compound	space group	system	theory	remark	E_form [eV per atom]	measured
zincblende magnesium selenide	-	-	PET-OMAD-S (machine-learned potential)	-	-1.21	MgSe (rocksalt, Fm-3m): formation enthalpy -1.411 eV/atom (298 K)
TaNbN	P4/nmm, No. 129	-	PBEsol	-	-0.82	-
RuIrSi₂	P4/mmm, No. 123	-	r2SCAN	-	-0.43	-
Al2PAs	R-3m	-	LDA	doubtful: it includes the strain energy of another functional's geometry	-0.32	-
Ti₂InB	P6₃/mmc, No. 194	-	PBEsol	-	-0.41	-
YNi₂Si₂	I4/mmm, No. 139	-	PBEsol	-	-0.93	-
AuAgIn	F-43m, No. 216	-	PBEsol	-	-0.06	-
ScNi₂Si₂	I4/mmm, No. 139	-	PBEsol	-	-0.86	-
Ti₃CN₂	I4/mmm, No. 139	-	r2SCAN	-	-1.68	-
Cu₃Ir	Pm-3m, No. 221	-	PET-MAD-S 1.6 (machine-learned potential)	-	0.07	-
ZrC₂	P6/mmm, No. 191	-	r2SCAN	-	0.66	-
YGaN2	P-4m2	-	LAK	-	-0.98	-
Nb₃TaN₄	P-6m2, No. 187	-	r2SCAN	-	-1.30	-
NiCu2Al	F-43m	-	r2SCAN	doubtful: it includes the strain energy of another functional's geometry	-0.28	-
HfNbC₂	P4/mmm, No. 123	1/1 SL	PBEsol	-	-0.82	-
titanium(IV) sulfide	I4₁/amd, No. 141	-	SevenNet-0 (machine-learned potential)	-	-1.18	TiS2 (P-3m1): formation enthalpy -407 kJ/mol (powder, thermochemical tables of Kubaschewski et al.)